First-principles data

compound; space group; case; theory; remark; result; measured
ZrMn4Al8; I4/mmm; at 6 GPa; DFT (PBEsol); -; DOS near EF (about ±0.4 eV) 0.620 states/eV per atom; -
Mg5Zn3O8; R3m, #160; -1% (0001) biaxial strain; SevenNet-0 (machine-learned potential); -; average volume per atom 10 A^3/atom; -
TaVSe5; Pm, #6; -; DFT (PBEsol); -; average volume per atom 28 A^3/atom; -
Ba2ScNbO6; P4/mmm, #123; -; DFT (PBE); -; "crystallographic density Dx 5.888 g/cm³; mean nearest-neighbour distance 2.187 Å; length of lattice vector a 4.140 Å; c lattice constant 8.368 Å; Sc-site bond length averaged over the 6 nearest neighbours 2.124 Å"; -
Y3InO; Pm-3m; -; r2SCAN+rVV10; -; bulk elastic modulus 89 GPa; -
Cd2GaTaP4; Pmm2, #25; -; DFT (PBEsol); -; enthalpy of formation -0.1 eV atom⁻¹; -
spinel Co2SiO4; -; -; DFT (PBE); -; "length of lattice vector a 8.164 Å; crystallographic density Dx 5.125 g/cm³; mean nearest-neighbour distance 1.788 Å"; a = 8.138 Å (γ (spinel), 300 K, X-ray diffraction), density = 5.17 g/cm³ (spinel)
Se; C2/m, #12; -; DFT (LDA); -; average volume per atom 21 A^3/atom; Se (P21/c): volume = 28.47 Å³/atom (173 K, diffraction)
Co3PdGeSi3; R3, #146; -; SevenNet-l3i5 (machine-learned potential); -; average volume per atom 12 A^3/atom; -
MoW3S8; Imm2, #44; -; PBE+D3(BJ); -; longest Mo bond length in the first coordination shell 2.406 Å; -
CdSnI4; C2/m; -; rev-vdW-DF2; -; average volume per atom 38 A^3/atom; -
InAlO3; R-3; -; DFT (PBEsol); -; "crystallographic density Dx 5.970 g/cm³; mean nearest-neighbour distance 1.939 Å; length of lattice vector a 5.108 Å; c lattice constant 14.02 Å; Al-site bond length averaged over the 6 nearest neighbours 1.934 Å"; -
TiMoTe4; P-6m2, #187; -; DFT (LDA); doubtful: it includes the strain energy of another functional's geometry; enthalpy of formation -0.4 eV atom⁻¹; -
Sc2SSe2; P-6m2, #187; -; MACE-MPA-0 (machine-learned potential); without LO-TO splitting; ω_max(Γ) 392 cm^-1; -
In4Se3S; P3m1, #156; -; PET-OMat-S+D3(BJ) (machine-learned potential); -; average volume per atom 29 A^3/atom; -
KLi6BiO6; R-3m, #166; -; GLLB-SC; -; electron effective mass 0.68 m_e; -
cubic TaN; -; -; revPBE; -; Fermi velocity averaged over the Fermi surface 9.872 10⁵ m/s; -
Rh4CoAl3; P3m1, #156; -; DFT (PBEsol); -; net magnetization 0.1 μ_B/atom; -
KOs2S6; Fd-3m; -; PW91; doubtful: it includes the strain energy of another functional's geometry; enthalpy of formation -0.1 eV atom⁻¹; -
HfZrSiGeO8; Cm, #8; -; DFT (r2SCAN); -; hole effective mass (harmonic mean over directions) 4.616 m_e; -
K3NaCr2O8; P-3m1; at 6 GPa; DFT (r2SCAN); -; calculated bandgap energy 3.0 eV; -
beta-NiAl; -; [110]–[001] shear strain: +1.5%; DFT (PBEsol); -; "DOS near EF (about ±0.2 eV) 0.414 states/eV per atom; Fermi velocity averaged over the Fermi surface 7.337 10⁵ m/s; ΔE vs. the undeformed cell 1.014 meV atom⁻¹; shear stress σs 1.889 GPa"; -
α-Mg3Bi2; P-3m1; -; DFT (PBEsol); without LO-TO splitting; ω_max(Γ) 231 cm^-1; -
Mg2LaTe3F; P-6m2; -; DFT (PBE); -; mean electronic dielectric constant ε∞ 8.715; -
LaYO3; P3m1, #156; -; HSE06@PBE; -; calculated bandgap energy 5.8 eV; -
Th2SbN2; I4/mmm, #139; -1% (001) biaxial strain; r2SCAN+SOC; -; average volume per atom 22 A^3/atom; unstrained Th2SbN2 (I4/mmm): volume = 22.25 Å³/atom (diffraction)
CuZrWO6; P42nm, #102; -; DFT (PBEsol); -; "length of lattice vector a 4.769 Å; c lattice constant 9.108 Å; crystallographic density Dx 6.967 g/cm³; mean nearest-neighbour distance 1.949 Å; minimum first-shell distance around O 1.888 Å; longest O bond length in the first coordination shell 2.108 Å"; -
TlGaS2; -; ultrathin sheet, +1% in-plane biaxial strain; DFT (PBEsol); -; lowest optical-branch frequency at the BZ center (negative for an imaginary mode) 47.22 cm^-1; -
In4P3As; Amm2, #38; +2% [001] uniaxial strain; DFT (PBEsol); -; average volume per atom 26 A^3/atom; -
ZrW2TiSi4; Pm, #6; -; DFT (PBEsol); -; DOS near EF (about ±0.2 eV) 0.655 states/eV per atom; -
LaGaTe3; P3m1; -; GW (G₀W₀@PBE); -; calculated smallest direct gap 0.576 eV; -
GeSi7; Pmm2; at 1 GPa; HSE06@PBE; -; calculated smallest direct gap 1.200 eV; -